Simulation summary

DFT-PBEsol run on CaZrF6 in #148, cell parameters taken from CaTiF6 finished: lowest Γ-point phonon frequency excluding acoustic modes (imaginary reported as negative) = 61.02 1/cm, average electronic part of the relative permittivity = 2.087, long-wavelength index of refraction (isotropic average) = 1.444, linear birefringence (e-ray index minus o-ray index) = -0.004
SevenNet-0 (machine-learned potential) run on B6N5P in #25 finished: mean atomic volume = 6.8 A^3/atom
DFT-PBEsol run on ZnInNO in #26 finished: heat of formation = -0.72 eV per atom
r2SCAN+SOC run on TiIrRhIn in #119 finished: mean atomic volume = 15.6 A^3/atom
DFT-HSE06 run on InScO2 in R-3m (remark: without LO-TO splitting) finished: highest-frequency Γ mode without LO–TO splitting = 608 1/cm
DFT-r2SCAN run on Al2Ga2N2PAs in #42 finished: average nearest-neighbor distance around Al (CN = 4) = 2.154 Å
DFT-PBEsol run on LuSbS4 in C2/c (remark: doubtful: it relaxed to a cell whose proportions differ from the given one's by over 8%) finished: Debye temperature derived from elastic moduli = 232.4 K
HSE03 run on ZrNb3C3 in #160 finished: mean atomic volume = 12.8 A^3/atom
DFT-r2SCAN run on K2InBiI6 in #146 finished: mean atomic volume = 47.4 A^3/atom
MS-PBEl run on NaLiCdTiO4 in I-4 finished: mean atomic volume = 13.8 A^3/atom
DFT-r2SCAN run on Pb4Zn2S3Se3 in #156 finished: CBM effective mass = 0.69 m_e
CAM-B3LYP+SOC run on Cd3Hg2Se5 in R3m, +1% biaxial strain in the (10-10) plane finished: theoretical smallest direct gap = 2.708 eV
DFT-PBEsol run on Mg2KGaS4 in #121 finished: bulk modulus = 41 GPa
DFT-r2SCAN run on KCd2InSe4 in I-42m finished: lowest Γ-point phonon frequency excluding acoustic modes (imaginary reported as negative) = 40.80 1/cm
DFT-r2SCAN run on Sr2CdO3 in #164 finished: mean atomic volume = 15.7 A^3/atom
PET-OMat-S (machine-learned potential) run on MoNbS2Se2 in #187 (remark: doubtful: it includes the strain energy of another functional's geometry) finished: heat of formation = -0.85 eV per atom
PET-MAD-S 1.6 (machine-learned potential) run on Pt3CuAl2 in #156, under biaxial strain of +2.4% in the (0001) plane (remark: without LO-TO splitting) finished: highest-frequency Γ mode without LO–TO splitting = 407 1/cm
HISS run on KCdSbI5Br in #1 (remark: doubtful) finished: directionally averaged hole effective mass (harmonic mean) = 2.563 m_e
r2SCAN+D3(BJ)-ATM run on AgTaO3 in #12 finished: theoretical electronic band gap = 2.19 eV
DFT-r2SCAN run on Hf3NbC4 in #47 (remark: without LO-TO splitting) finished: highest-frequency Γ mode without LO–TO splitting = 685 1/cm
DFT-HSE06 run on zinc-blende BeSe in F-43m finished: theoretical electronic band gap = 3.52 eV [experiment: band gap 4.0 eV]
DFT-r2SCAN run on Si6GeCSn4 in #5 finished: heat of formation = 0.29 eV per atom
DFT-HSE06 run on BaAuInGa2 in #44 (remark: doubtful: it includes the strain energy of another functional's geometry) finished: heat of formation = -0.54 eV per atom
AM05 run on V2Ru3Zn in #123, -0.8% uniaxial deformation along [001] finished: density of electronic states g(E) within roughly 0.2 eV on either side of the Fermi level = 0.672 states/eV per atom
DFT-HSE06 run on pyrite-type SiO2 in Pa-3, at 1.5 GPa finished: mean atomic volume = 7.2 A^3/atom [experiment: SiO2 (P3221) at ambient pressure: volume 13.03 Å³/atom (diffraction)]
r2SCAN+D3(BJ) run on TeAsCl in #186, -1.2% uniaxial deformation along [1-100] finished: energy relative to the unstrained structure = 0.825 meV/atom, uniaxial stress (tension positive) = -0.823 GPa
DFT-r2SCAN run on BaPt2As in #122, at 1.5 GPa finished: density of electronic states g(E) within roughly 0.2 eV on either side of the Fermi level = 0.267 states/eV per atom
DFT-PBEsol run on Ag2Au in #139, under biaxial strain of +3% in the (001) plane finished: lowest Γ-point phonon frequency excluding acoustic modes (imaginary reported as negative) = 95.41 1/cm
DFT-HSE06 run on LiTiRuP in #216 finished: theoretical electronic band gap = 1.82 eV
DD-RSH-CAM run on 2H-WSe2 finished: theoretical electronic band gap = 1.45 eV [experiment: band gap 1.2 eV (2H, bulk, indirect)]
BLYP run on Sr6Si2N in #225 finished: density of electronic states g(E) within roughly 0.2 eV on either side of the Fermi level = 0.546 states/eV per atom
DFT-HSE06 run on Ga2AlNAs2 in #156 finished: heat of formation = -0.21 eV per atom